orthorhombic Ca3Ta4Nb2O12 [Pmm2] | r2SCAN | formation energy -2.91 eV/atom
C40 titanium disilicide [P6222] | r2SCAN | formation energy -0.50 eV/atom; vs expt.: TiSi2 (Fddd): formation enthalpy = -170 kJ/mol (give or take 0.029, by high-temperature calorimetry)
ZnPo [F-43m] | r2SCAN | formation energy -0.32 eV/atom
La4GeI5 [C2/m] | r²SCAN+rVV10 | formation energy -1.54 eV/atom
CoS [R3m] | r2SCAN | formation energy -0.37 eV/atom; vs expt.: CoS (P63/mmc): formation enthalpy = -80.8 kJ/mol (298 K)
InGeSiP [Pmn21] | r²SCAN+rVV10 | formation energy -0.14 eV/atom
Hg2ZnCl4 [Pnma] | r²SCAN+rVV10 | formation energy -0.97 eV/atom
cubic Y4SbTe3 [Pm-3m] | r2SCAN | formation energy -1.52 eV/atom
rhombohedral PbPt4Rh3O8 [R-3m] | r2SCAN | formation energy -0.61 eV/atom
cubic Y3AlH [Pm-3m] | r2SCAN | formation energy -0.32 eV/atom
rhombohedral (SOF3)(BF4) [R3] | HSE06+D3 | formation energy -2.14 eV/atom
rhombohedral GaSiS [R-3m] | r²SCAN+D4 | formation energy -0.49 eV/atom
rhombohedral KAl2SnBi3 [R3m] | r2SCAN | formation energy -0.13 eV/atom
hexagonal ZnMoN2 [P63/mmc] | r²SCANh | formation energy -0.41 eV/atom
rhombohedral Cd4Sn3 [R-3m] | r2SCAN | formation energy 0.13 eV/atom
W2SiSe4S2 [P-3m1] | r²SCAN+rVV10 | formation energy -0.63 eV/atom
ScTaNb4S18 [Pm] | vdW-DF-cx | formation energy -0.96 eV/atom
orthorhombic HfTa2N [Immm] | rev-vdW-DF2 | formation energy -0.73 eV/atom
rhombohedral Sn2Ge3Te3SeS [R3m] | r²SCAN+rVV10 | formation energy -0.19 eV/atom
hexagonal KNbS2 [P63/mmc] | r²SCAN+rVV10 | formation energy -1.43 eV/atom
Li6Pr3Bi3Te4O24 [I4132] | r2SCAN | formation energy -2.01 eV/atom
Na2CdSiO4 [Pc] | r2SCAN | formation energy -2.22 eV/atom
monoclinic potassium hexachlorotitanate [P21/c], treated as non-magnetic | r²SCAN+U+rVV10 | formation energy -2.04 eV/atom; vs expt.: K2TiCl6 (Fm-3m): formation enthalpy = -1747 kJ/mol
MgZn2-type ZrTc2 | r2SCAN | formation energy -0.35 eV/atom